DFT results

Q: What does PBE+D3 give for SnSi5C3Ge3 [Cm] (remark: doubtful: it includes the strain energy of another functional's geometry)?
A: The formation energy is 0.35 eV/atom.

Q: What does LDA give for In2Al3As5 [R3m] (remark: doubtful: it includes the strain energy of another functional's geometry)?
A: The formation energy is -0.36 eV/atom.

Q: What does optB88-vdW give for NbSe2 [P63/mmc] (remark: doubtful: it includes the strain energy of another functional's geometry)?
A: The formation energy is -0.83 eV/atom.

Task: estimate the PBEsol result for TaNb3As2P2 [Pmm2].
Answer: formation energy -0.89 eV/atom

Task: estimate the PBE+D3(BJ) result for ReW2MoTe8 [Pm].
Answer: formation energy -0.10 eV/atom

Task: estimate the MACE-MPA-0+D3(BJ) (machine-learned potential) result for BaSrHfTiO6 [Pmmm].
Answer: formation energy -3.47 eV/atom

Q: What does PBE give for HfZrTiGeO8 [I-4]?
A: The formation energy is -2.88 eV/atom.

Task: estimate the PBE+D3(BJ) result for BiInSe3 [R3m].
Answer: formation energy -0.45 eV/atom

Q: What does optB88-vdW give for Hf2TiN3 [Immm] (remark: doubtful: it includes the strain energy of another functional's geometry)?
A: The formation energy is -2.12 eV/atom.

Q: What does PBE+D3 give for LiBO2 [P21/c] (remark: doubtful: it includes the strain energy of another functional's geometry)?
A: The formation energy is -2.46 eV/atom.
Experiment gives it a formation enthalpy of -246.7 kcal/mol, or -2.674 eV/atom (298 K).

Q: What does PBE give for In3Ga3As2Sb4 [Cm]?
A: The formation energy is -0.16 eV/atom.

Q: What does PET-OMat-S (machine-learned potential) give for Pd3Pt3SiGe2 [Pm]?
A: The formation energy is -0.54 eV/atom.

Q: What does PBEsol give for Ag3PS4 [Pmn21]?
A: The formation energy is -0.20 eV/atom.

Task: estimate the SevenNet-0 (machine-learned potential) result for Rb2CdHgF6 [Fm-3m].
Answer: formation energy -2.19 eV/atom

Task: estimate the PET-OMAD-S (machine-learned potential) result for InSb3Te6 [Cm] (remark: doubtful: it includes the strain energy of another functional's geometry).
Answer: formation energy -0.16 eV/atom

Task: estimate the r2SCAN result for Sr2AuC [Cmcm] (remark: doubtful: it includes the strain energy of another functional's geometry).
Answer: formation energy 0.12 eV/atom

Task: estimate the SevenNet-l3i5 (machine-learned potential) result for SnHfGe2O8 [P2].
Answer: formation energy -2.02 eV/atom

Task: estimate the LDA result for In4Ga2Al2Sb3As5 [Pm].
Answer: formation energy -0.17 eV/atom

Task: estimate the PBE+D3(BJ) result for TaNbMo2O11 [R3m].
Answer: formation energy -2.35 eV/atom

Task: estimate the MACE-MPA-0 (machine-learned potential) result for HfTaC2 [R-3m].
Answer: formation energy -0.90 eV/atom

Q: What does MACE-MPA-0 (machine-learned potential) give for Bi2O2Se [I4/mmm]?
A: The formation energy is -1.10 eV/atom.
Experimentally, Bi2O2Se (I4/mmm) has a formation enthalpy of -438 kJ/mol (give or take 0.035, at 298 K, from decomposition pressures).

Q: What does PET-OMat-S (machine-learned potential) give for Li3LaBi2 [P-3m1]?
A: The formation energy is -0.72 eV/atom.

Task: estimate the rev-vdW-DF2 result for a freestanding sheet of 1T-TiSe2 [P-3m1] (1-layer-thick film).
Answer: formation energy -1.07 eV/atom

Q: What does PBE give for YScTa2O8 [P1] (remark: doubtful: it includes the strain energy of another functional's geometry)?
A: The formation energy is -3.21 eV/atom.